First-principles data

An isolated sheet of Ge3 S1 Se3 Sn1 (R3m) (2-layer stack) was studied in rev-vdW-DF2 (remark: doubtful), where its work function equals 5.6 eV.
A (11-20)-oriented surface of C2 Mo1 W1 (P-6m2) (4.3 Å slab) was studied in BLYP, where its work function equals 3.8 eV.
Within GGA-PBE, a (110)-oriented surface of C3 Nb1 Ta2 (I4/mmm) (6.7 Å slab) is found to have a work function of 3.5 eV.
Within GGA-PBEsol, neutral $\mathrm{Te_{Sb}}$ (next to 6 Te) in a sheet of Bi2 Sb2 Se1 Te5 (20 atoms per supercell) (remark: doubtful) is found to have a work function of 4.7 eV.
A (001)-cut slab of nickel diphosphide (approx. thickness 14 Å, As instead of the outermost P) was studied in GGA-PBEsol, where its work function equals 4.9 eV.
Within PBE+D3(BJ), a (10-11)-oriented surface of tellurium-I (11.6 Å slab) is found to have a work function of 5.1 eV. As measured, Te (P3121) has a work function of 4.95 eV.
Within GGA-PBEsol, a (100)-oriented surface of Al1 Br1 N2 Sn1 (I-4m2) (7.4 Å slab) is found to have a work function of 5.3 eV.
Within LDA, a (100)-oriented surface of Ge2 Si2 Ti1 W1 (C2) (4.2 Å slab) is found to have a work function of 4.9 eV.
Within GGA-PBE, the (11-20) surface of δ-WN (P-6m2) (7.1 Å film) is found to have a work function of 4.5 eV. As measured, WN (phase not stated) has a work function of 5 eV (capacitor top electrode material).
Within r²SCAN+SOC, an isolated sheet of Mo1 Te4 W1 (Pmn2$_1$) (2-layer stack) is found to have a work function of 4.5 eV.
A (100)-oriented surface of Au1 Si3 Sr1 (I4mm) (8.8 Å slab) was studied in GGA-PBEsol, where its work function equals 3.8 eV.
A (100)-oriented surface of Mo1 N1 Ta1 (P4/nmm) (7.7 Å slab) was studied in WC, where its work function equals 4.0 eV.
An isolated sheet of Ge4 H1 (Br-terminated in place of the outermost H) was studied in GGA-PBE, where its work function equals 5.5 eV.
Within GGA-PBEsol, a (100)-oriented surface of F4 Fe1 Mg1 (Cmmm) (13.3 Å slab) is found to have a work function of 5.4 eV.
A (111)-oriented surface of fcc cobalt metal (6.1 Å slab) was studied in WC, where its work function equals 5.1 eV. In experiments on Co (fcc, Fm-3m), the work function is 5 eV.
The (100) surface of W2Mo (C2/m) (19.1 Å film) was studied in r²SCAN, where its work function equals 4.0 eV.